DFT results

crystal	space group	system	theory	result	observed
Ir3Pt9Al4	Amm2	-	SevenNet-l3i5 (machine-learned potential)	formation energy -0.6 eV/atom	-
alpha-YC2	-	-1% [110] uniaxial strain	DFT-HSE06	calculated band gap 0.0 eV	unstrained YC2 (CaC2 type (C11a), body-centred tetragonal, I4/mmm): band gap 0 eV (a metal, no gap)
gamma′-Ni3Al	-	-1.6% [111] uniaxial strain	PBEsol+DMFT	largest lasting moment of a d shell in the paramagnet 0.145 μB; largest instantaneous moment of a d shell 0.996 μB; mass enhancement of the quasiparticles 1.639	-
1T-TiTe2	P-3m1, trigonal	under biaxial strain of -3% in the (11-20) plane	rVV10	volume 27 Å³/atom	unstrained TiTe2 (P-3m1): volume 26.76 Å³/atom (diffraction)
NiAg2CuIn2	P3m1, trigonal	under biaxial strain of -4.5% in the (0001) plane	DFT-r2SCAN	volume 16 Å³/atom	-
baddeleyite-type TiO2	-	-	DFT-PBEsol	calculated smallest direct gap 2.260 eV	TiO2 (anatase, I41/amd): smallest direct gap 3.5 eV
YZnSn2	P4/nmm, tetragonal	+2.4% [100] uniaxial strain	DFT-PBEsol	volume 23 Å³/atom	-
HfPd5Al4	P4/mmm, tetragonal	-	DFT-PBEsol	density of states within about 0.2 eV of the Fermi level 0.491 states/eV per atom	-
NiCo	Pmma	at 9 GPa	PBEsol+SOC	density of states within about 0.4 eV of the Fermi level 1.073 states/eV per atom; largest spin moment on one atom 1.657 μB; largest orbital moment on one atom, in size 0.068 μB	NiCo (alloy, Fm-3m) at ambient pressure: ordered moment 1.8 μB (for Co, neutron diffuse scattering)
Ti3Co13	P-6m2	at 16 GPa	MEAM (force field)	volume 11 Å³/atom	-
CrZn	P4/nmm	spins 90° spiral	DFT-PBEsol	largest spin moment on one atom 0.000 μB; energy relative to the parallel start -0.001 meV per Cr atom; density of states within about 0.4 eV of the Fermi level 0.691 states/eV per atom	-
B7N5P2	R3m	-	DFT-r2SCAN	formation energy -0.6 eV/atom	-